In the lab, SZn (F-43m) shows a shear modulus of 31.5 GPa (295 K, Voigt-Reuss-Hill average of measured elastic constants) and a Young's modulus of 74 GPa (polycrystal, standard CVD). Within DFT-PBEsol, 9R-SZn is found to have a shear modulus (Hill average) of 34.32 GPa, a Young's modulus (Hill average) of 89.89 GPa, an elastic constant C11 of 127.9 GPa, an elastic constant C12 of 59.56 GPa and an elastic constant C13 of 46.42 GPa.

lanthanum copper antimonide (La3Cu3Sb4) in I-43d was studied in DFT (LDA), where its calculated band gap equals 0.3 eV.